Computed values

With MVS, we obtain for Sn3GeO8 (R-3) a calculated minimum vertical band gap of 2.026 eV.
Calculations on chalcopyrite BeSiN2 (I-42d) (at 2.5 GPa) with HSE06 yield a calculated minimum vertical band gap of 4.890 eV.
Calculations on ZrSnO4 (Cmmm) (at 4 GPa) with GW (G0W0@PBE) yield a calculated minimum vertical band gap of 3.960 eV.
Calculations on hexagonal RbY2InS4 (P-6m2) (biaxial ε∥ = -1%, (11-20) plane) with HSE06 yield a calculated minimum vertical band gap of 3.044 eV.
In the lab, LaNbO4 (C2/c) shows an optical gap of 4.35 eV (from a fit that allows for excitons, at an unstated temperature, by diffuse reflectance, on a powder). With HISS, we obtain for LaNbO4 (I41/a) (-0.8% biaxial strain in the (001) plane) a calculated minimum vertical band gap of 6.860 eV, a strain energy of 1.543 meV per atom and an average in-plane stress (σxx + σyy)/2 (tensile > 0) of -2.238 GPa.
As measured, MgSiN2 (Pna21) has a smallest direct gap of 6.35 eV (film, optical transmittance). With HSE06, we obtain for orthorhombic magnesium silicon nitride (+1.2% axial strain in the [100] direction) a calculated minimum vertical band gap of 5.921 eV.
With GW (G0W0@PBEsol), we obtain for Li2TlGaSe4 (I-4) a calculated minimum vertical band gap of 2.253 eV.
When unstrained AlSb (zincblende, F-43m) is measured, the smallest direct gap is 2.22 eV (298 K, electroreflectance). Calculations on cubic aluminium antimonide (F-43m) (+2% biaxial strain parallel to (111), zero out-of-plane strain) with PBEsol+SOC yield a calculated minimum vertical band gap of 0.876 eV.
Experimentally, SrTa2O6 (orthorhombic, Pnma) has a band gap of 4.4 eV. With PBEsol, we obtain for tetragonal strontium metatantalate (P4/mmm) a calculated minimum vertical band gap of 2.718 eV.
With TASK, we obtain for tetragonal CsKRb2Mg4P4 (I4mm) a calculated minimum vertical band gap of 3.396 eV.
With GW (G0W0@HSE06), we obtain for triclinic Cu2BiAlOSe3 (P1) a calculated minimum vertical band gap of 1.403 eV.
Calculations on Ti2Pt2InSb (I-42d) with HSE06 yield a calculated minimum vertical band gap of 1.292 eV.
Calculations on trigonal InAlPAs (P3m1) with LDA (VWN) yield a calculated minimum vertical band gap of 1.001 eV.
With LDA, we obtain for tetragonal barium dioxide (+1.5% axial strain in the [110] direction) a calculated minimum vertical band gap of 1.960 eV.
In experiments on GeSe2O6 (P21/c), the band gap is 5.27 eV (powder, optical diffuse reflectance). With HSE06, we obtain for monoclinic GeSe2O6 (P21/c) a calculated minimum vertical band gap of 5.853 eV.
Calculations on rhombohedral boron monoselenide (R-3m) with evGW0@r²SCAN (remark: doubtful: the cell may not be fully relaxed) yield a calculated minimum vertical band gap of 4.393 eV.
Calculations on tetragonal Pb3SnS4 (P4/mmm) with HSE06 yield a calculated minimum vertical band gap of 0.262 eV.
Calculations on trigonal LaAl2LuO6 (P3m1) with PBEsol yield a calculated minimum vertical band gap of 2.710 eV.
Calculations on monoclinic Ba3SrGe2S8 (Pm) with PBEsol yield a calculated minimum vertical band gap of 2.296 eV.
Calculations on trigonal Cd3Zn3SeTe5 (P3m1) (at 2 GPa) with r²SCAN0 yield a calculated minimum vertical band gap of 2.124 eV.
Calculations on CN (Pnnm) (-4.5% biaxial strain in the (010) plane, other dimensions held) with HISS yield a calculated minimum vertical band gap of 7.876 eV, a strain energy of 101.7 meV per atom and an average in-plane stress (σxx + σyy)/2 (tensile > 0) of -66.50 GPa.
Experimentally, unstrained SrNbNO2 (perovskite, I4/mcm) has a band gap of 1.8 eV (powder, UV-vis diffuse reflectance spectroscopy). Calculations on tetragonal SrNbNO2 (P4mm) (+3% shear, axes [100] and [001]) with QSGW yield a calculated minimum vertical band gap of 4.170 eV.
With RS-DDH, we obtain for monoclinic InAl3P2Sb2 (Cm) (biaxial ε∥ = +2%, (001) plane) a calculated minimum vertical band gap of 1.596 eV.
With HISS, we obtain for tetragonal NaAgAl2S4 (I-4) (biaxial ε∥ = +1%, (001) plane) a calculated minimum vertical band gap of 4.424 eV, a strain energy of 0.640 meV per atom and an average in-plane stress (σxx + σyy)/2 (tensile > 0) of 0.469 GPa.
Calculations on rhombohedral NaNCO (R3m) with GW (G0W0@PBE) yield a calculated minimum vertical band gap of 7.903 eV.
Calculations on orthorhombic GaBNP (Pmc21) (at the lattice parameters of AlBNP) with HSE06 yield a calculated minimum vertical band gap of 1.201 eV.
With HSE06, we obtain for orthorhombic Hg3ZnS2Te2 (Pmm2) (at the lattice parameters of Cd3ZnS2Te2) a calculated minimum vertical band gap of 0.266 eV.
Calculations on trigonal CaTlO6Br (P312) with r2SCAN yield a calculated minimum vertical band gap of 1.413 eV.
With SCAN, we obtain for rhombohedral CdAlAsSe (R3m) (biaxial ε∥ = -3%, (0001) plane) a calculated minimum vertical band gap of 1.452 eV.
With TPSSh, we obtain for triclinic Lu4Se5S (P-1) a calculated minimum vertical band gap of 2.033 eV.
With r2SCAN, we obtain for tetragonal Fr2CdH4 (I4/mmm) (+1.8% shear, axes [001] and [110]) a calculated minimum vertical band gap of 2.160 eV.
Calculations on PbZn3Se3Te (R3m) (on the lattice of CdZn3Se3Te) with HSE06 yield a calculated minimum vertical band gap of 1.859 eV.